Calculated properties

- La2CF [No. 166]: r²SCAN plasma energy ħω_p (r2SCAN) 4.29 eV, r2SCAN resistivity of a square wire of width 8 nm at 300 K 47.9 micro-ohm cm, phonon contribution to the resistivity at 77 K (Ziman formula, r2SCAN meta-GGA) 4.25 micro-ohm cm, r2SCAN phonon-limited TCR at 300 K 0.39 % per K, τ_Drude (300 K, r2SCAN) 8.4 fs, r2SCAN electrical resistivity anisotropy ratio (max/min) 1.3
- ThSiI [No. 164]: r2SCAN+rVV10 energy width of the hyperbolic regime 0.53 eV, chroma 6, CIE 1976 lightness (L*) 64, a* (redness/greenness) 4, b* value 4, smallest eigenvalue of the plasma frequency tensor 0.38 eV
- lead(II) titanate [No. 74], without spin polarization: r²SCAN calculated band gap 1.91 eV
- LaMgGeH [P4/nmm]: HSE06 formation enthalpy -0.75 eV/atom
- Ba2Ni3 [No. 164]: r²SCAN mean atomic volume 27.8 Å^3/atom
- LiScRuGe [No. 216]: PBEsol logarithmically averaged phonon energy ħω_log 16.1 meV, clean-limit London penetration depth 53 nm, clean-limit coherence length 100 nm, superconducting gap anisotropy on the Fermi surface 21 %, twice the first moment of the Eliashberg function α²F(ω) 256 meV²
- BaSbO3 [Pm-3m]: PET-OMAD, harmonic (on a structure that the potential relaxed and DFT didn't) minimum optical mode frequency at Γ from a machine-learning force field (MLFF, imaginary modes negative) 92 cm^-1, highest Γ-point phonon frequency without LO-TO splitting (machine-learning potential) 387 cm^-1, minimum phonon frequency over cell-doubling q-points with a machine-learned interatomic potential (negative values denote imaginary frequencies) -567 cm^-1, most negative phonon frequency (MLIP, 0 if no imaginary modes) -567 cm^-1, maximum phonon frequency (machine-learning potential) 474 cm^-1, wavenumber of the octahedral tilting phonon calculated with a machine-learned force field (negative when imaginary) -43 cm^-1; vs experiment: BaSbO3 (breathing-distorted cubic perovskite, Fm-3m): highest zone-centre phonon = 672 cm⁻¹ (powder, Raman scattering)
- Ge2TeSe [No. 8]: r2SCAN+rVV10 calculated band gap 0.62 eV
- Na2ZnBeF6 [No. 225]: r2SCAN+U formation enthalpy -2.94 eV/atom
- PbSn4SiO4(PO4)2 [Iba2]: r2SCAN+rVV10 mean atomic volume 16.0 Å^3/atom
- diboron trioxide [No. 43]: r²SCAN mean atomic volume 10.7 Å^3/atom; vs experiment: B2O3 (P3121): volume = 9.05 Å³/atom (diffraction)
- KYS2 [No. 166]: r2SCAN+rVV10 theoretical density 3.13 g/cm³, formation energy ΔE_cp relative to the most competing phases -213 meV/atom, crystal binding energy relative to isolated atoms 5.06 eV/atom
- BaInGeH [No. 156]: r2SCAN+rVV10 with independent particles and HSE06's gap, where absorption reaches 1 per μm E(α = 1 μm⁻¹) 0.89 eV
- NaScSe2 [No. 166]: r2SCAN+rVV10 (remark: without LO-TO splitting) highest Γ-point phonon frequency 291 cm^-1
- Hf6Co8Be15 [No. 225]: r²SCAN theoretical density 8.57 g/cm³, formation energy ΔE_cp relative to the most competing phases 43 meV/atom, crystal binding energy relative to isolated atoms 4.86 eV/atom, DOS at the Fermi level 0.42 per eV per atom
- ThNiSn [No. 216], temperature: 300: Boltzmann equation in PET-OMat (on a structure that the potential relaxed and DFT didn't) MLIP-BTE mean free path Λ_50 at 50% thermal conductivity accumulation at 300 K 28.5 nm
- BTeO3F [No. 146]: r2SCAN+rVV10 formation enthalpy -1.94 eV/atom
- Ca3GeN [Pnma]: r2SCAN+rVV10 mean atomic volume 22.0 Å^3/atom; vs experiment: Ca3GeN (Pm-3m): volume = 21.53 Å³/atom (diffraction)
- BaCuCl [No. 129]: r²SCAN mean atomic volume 32.2 Å^3/atom
- LiTaWO6 [No. 102]: r²SCAN mean atomic volume 11.2 Å^3/atom
- Na2Sr2PbO5 [No. 2]: r2SCAN, Reuss's bound at 300 K Reuss bulk modulus K_R at 300 K (r2SCAN) 73 GPa
- ammonia gallane [No. 147]: HSE06+D3 calculated minimum direct band gap 6.62 eV, theoretical density 1.50 g/cm³, formation energy ΔE_cp relative to the most competing phases 40 meV/atom
- LiMg2Ga [Fm-3m]: r2SCAN, for the best-conducting or the mean polarisation lowest plasmon energy ħω_p (highest-conductivity or averaged polarization) 12.21 eV
- barium hydride bromide [No. 129]: r2SCAN+rVV10 largest Brillouin scattering figure of merit n⁷p²/ρv 210 10⁻⁹ m² s/kg, dn_avg/dP 17.09 10⁻³ per GPa, maximum stress-optic coefficient 6.91 per TPa, highest AO figure of merit for longitudinal acoustic waves 13.36 10⁻¹⁵ s³/kg